Calculated properties

SbGa$_2$P$_2$As (Imm2) was studied in PET-OMAD-S (machine-learned potential), where its G$_{VRH}$ equals 28.67 GPa and its Young's modulus (Voigt–Reuss–Hill average) equals 72.15 GPa.
LiNbSe$_3$ (P4mm) was studied in MACE-MPA-0 (machine-learned potential), where its G$_{VRH}$ equals 8.00 GPa, its Young's modulus (Voigt–Reuss–Hill average) equals 20.41 GPa, its elastic stiffness constant C$_{11}$ equals 49.73 GPa, its elastic stiffness constant C$_{12}$ equals 1.99 GPa, its elastic stiffness constant C$_{13}$ equals 9.47 GPa and its elastic stiffness constant C$_{33}$ equals 14.23 GPa.
Within MACE-MPA-0 (machine-learned potential), RuTiV2O8 (Imm2) is found to have a G$_{VRH}$ of 80.70 GPa, a Young's modulus (Voigt–Reuss–Hill average) of 213.6 GPa, a Poisson's ratio (Voigt–Reuss–Hill average) of 0.323, a longitudinal sound velocity v$_l$ (polycrystalline) of 7.911 km s⁻¹, a polycrystalline shear wave velocity of 4.044 km s⁻¹ and a Debye temperature (elastic) of 613.6 K.
Within MACE-MPA-0+D3(BJ) (machine-learned potential), AgInBr$_2$I$_2$ (P2/m) is found to have a G$_{VRH}$ of 8.27 GPa, a Young's modulus (Voigt–Reuss–Hill average) of 21.52 GPa and a Poisson's ratio (Voigt–Reuss–Hill average) of 0.301.
Within DFT-LDA, B20 CoSi is found to have a G$_{VRH}$ of 129.0 GPa, a Young's modulus (Voigt–Reuss–Hill average) of 329.6 GPa, an elastic stiffness constant C$_{11}$ of 414.1 GPa, an elastic stiffness constant C$_{12}$ of 164.1 GPa and an elastic stiffness constant C$_{44}$ of 131.7 GPa. Experiment gives it a C11 of 345.3 GPa (single crystal, 300 K), a C12 of 131.3 GPa (single crystal, 300 K) and a C44 of 115.9 GPa (single crystal, 300 K).
Within DFT (PBE), YScInN$_3$ (P3m1) is found to have a G$_{VRH}$ of 95.92 GPa, a Young's modulus (Voigt–Reuss–Hill average) of 242.2 GPa, an elastic stiffness constant C$_{11}$ of 328.2 GPa, an elastic stiffness constant C$_{12}$ of 102.7 GPa and an elastic stiffness constant C$_{13}$ of 85.07 GPa.
CuScSn$_2$O$_6$ (R3) was studied in rigid-ion Morse (force field), where its G$_{VRH}$ equals 81.83 GPa, its Young's modulus (Voigt–Reuss–Hill average) equals 206.4 GPa, its elastic stiffness constant C$_{11}$ equals 294.9 GPa, its elastic stiffness constant C$_{12}$ equals 111.4 GPa, its elastic stiffness constant C$_{13}$ equals 76.87 GPa and its elastic stiffness constant C$_{33}$ equals 207.0 GPa.
hexagonal WO$_3$ (P6/mmm) was studied in r2SCAN meta-GGA, where its G$_{VRH}$ equals 121.9 GPa, its Young's modulus (Voigt–Reuss–Hill average) equals 302.6 GPa, its elastic stiffness constant C$_{11}$ equals 405.2 GPa, its elastic stiffness constant C$_{12}$ equals 96.66 GPa, its elastic stiffness constant C$_{13}$ equals 38.03 GPa and its elastic stiffness constant C$_{33}$ equals 609.3 GPa.